compound & space group & method & average volume per atom [Å³ per atom] & observed \\
\hline
SnBrCl & Amm2 & optB86b-vdW & 28.0 & - \\
Ba₅NiZn₂ & Fmmm & r²SCAN & 38.9 & - \\
Li4AgF5 & R-3m & r2SCAN+rVV10 & 9.3 & - \\
LaRhPtGeSi & P4/nmm & r²SCAN & 18.5 & - \\
AlTaO₄ & C2/m & PBE & 12.1 & volume 11.73 Å³/atom (diffraction) \\
Rb₂KGaF₆ & R3 & r²SCAN & 17.8 & - \\
Cs₂HgPtCl₆ & I4/mmm & r²SCAN & 30.8 & - \\
Pb2La2O7 & Imma & r²SCAN & 15.2 & - \\
Y₃O₄Cl & Cmcm & HSE06 & 16.9 & - \\
NaCr₂O₃ & P3̄m1 & r²SCAN & 10.3 & - \\
Ti₄FeSi₃ & I4/mcm & r²SCAN & 14.5 & - \\
AcCdInO₄ & Pnma & r²SCAN & 16.3 & - \\